{"compound": "MgSn₅Te₆", "space_group": "C2/m, no. 12", "method": "r2SCAN meta-GGA", "calculated band-gap energy [eV]": 0.30}
{"compound": "Ga₅PtU", "space_group": "P4/mmm, no. 123", "method": "HSEsol", "calculated band-gap energy [eV]": 0.00, "experimental value": "band gap 0 eV (a metal, no gap)"}
{"compound": "NO₃Sc₄", "space_group": "Pm3̄m, no. 221", "method": "GAM", "calculated band-gap energy [eV]": 0.00}
{"compound": "Br₂Fe₂O₄Sr₃", "space_group": "I4/mmm, no. 139", "system": "at the lattice parameters of Sr₃Fe₂O₄Cl₂", "method": "HSEsol", "remark": "doubtful: the run may have ended in a false, metastable or unconverged electronic or spin state", "calculated band-gap energy [eV]": 0.00}
{"compound": "Al₅As₄InP₂", "space_group": "P3m1, no. 156", "system": "P = 2 GPa", "method": "HSE06 hybrid DFT", "calculated band-gap energy [eV]": 2.27}
{"compound": "rocksalt cadmium monoxide", "method": "MVS", "calculated band-gap energy [eV]": 0.37, "experimental value": "optical gap 2.5 eV (direct)"}
{"compound": "HfS₅TeZr₂", "space_group": "P1, no. 1", "system": "+2% equibiaxial strain in (001)", "method": "optPBE-vdW", "calculated band-gap energy [eV]": 0.90}
{"compound": "Cd₅S₂Te₄Zn", "space_group": "P3m1, no. 156", "method": "HSE06 hybrid DFT", "calculated band-gap energy [eV]": 1.06}